SrLaPS (R3m, no. 160); r2SCAN meta-GGA; enthalpy of formation: -2.09 eV atom⁻¹
MgHg5S5Se (Cm, no. 8); PET-OMAD-S (machine-learned potential); Debye characteristic temperature from elastic data: 164.9 K
Sr2AuSb (P4/mmm, no. 123); DFT-LDA; enthalpy of formation: -0.88 eV atom⁻¹
GaTaO4 (Cmmm, no. 65); vdW-DF2; harmonic average of the effective mass of holes over crystal directions: 1.956 m₀; polycrystalline shear modulus in the Voigt-Reuss-Hill approximation: 91.49 GPa; Young's modulus (Voigt–Reuss–Hill average): 233.1 GPa; Voigt-Reuss-Hill Poisson ratio ν_VRH: 0.274; polycrystalline longitudinal elastic wave velocity v_l: 6.311 km s⁻¹
Cu4SnSiS6 (Cm, no. 8); HSE06 hybrid DFT; volume per atom: 19.1 Å³/atom
Ag3VS2Se2 (Cmm2); DFT (PBEsol) (remark: without LO-TO splitting); ω_max(Γ): 393 cm^-1
Sc6Zn2Al3In (I4mm, no. 107); r2SCAN meta-GGA; mass per unit volume: 4.232 g/cc; average nearest-neighbour interatomic distance: 2.911 Å; lattice constant a: 4.719 Å; c-axis lattice parameter: 21.01 Å; average nearest-neighbor distance around Al (CN = 14): 3.150 Å; average nearest-neighbor distance around In (CN = 14): 3.185 Å
TiSe (P-6m2, no. 187); MS-PBEl; volume per atom: 17.1 Å³/atom; vs expt.: TiSe (P63/mmc): volume = 17.06 Å³/atom (diffraction)
HfPdAgAl (F-43m, no. 216), at 10 GPa; HSE06 hybrid DFT; volume per atom: 16.0 Å³/atom
alpha-Al4SiC4, +1.5% biaxial strain in the (0001) plane, other dimensions held; r2SCAN meta-GGA; lowest q = 0 optical phonon frequency ν_opt (minus sign if imaginary): 84.78 cm^-1
Li2SnGeTe4 (Fmm2, no. 42); r2SCAN+D3(BJ) (remark: doubtful: it includes the strain energy of another functional's geometry); enthalpy of formation: -0.49 eV atom⁻¹
akimotoite (MgSiO3) (R-3, no. 148), +0.75% uniaxial strain along [1-100]; r2SCAN meta-GGA (remark: without LO-TO splitting); ω_max(Γ): 797 cm^-1; vs expt.: unstrained MgSiO3 (R-3): highest zone-centre phonon = 802 cm⁻¹ (powder, 293 K, Raman spectroscopy)
Nb5Pt (Cmmm, no. 65); HSE06 hybrid DFT; volume per atom: 17.2 Å³/atom
LiCa2PSe (P4/mmm, no. 123); r2SCAN meta-GGA; volume per atom: 26.2 Å³/atom
HgZn3SeTe3 (Pmm2, no. 25); Stillinger-Weber (force field); polycrystalline shear modulus in the Voigt-Reuss-Hill approximation: 22.17 GPa; Young's modulus (Voigt–Reuss–Hill average): 59.03 GPa; Voigt-Reuss-Hill Poisson ratio ν_VRH: 0.332; polycrystalline longitudinal elastic wave velocity v_l: 3.723 km s⁻¹; transverse elastic wave velocity in the polycrystal: 1.869 km s⁻¹; Debye characteristic temperature from elastic data: 205.3 K
TiNbAl4 (F-43m); rev-vdW-DF2; volume per atom: 15.8 Å³/atom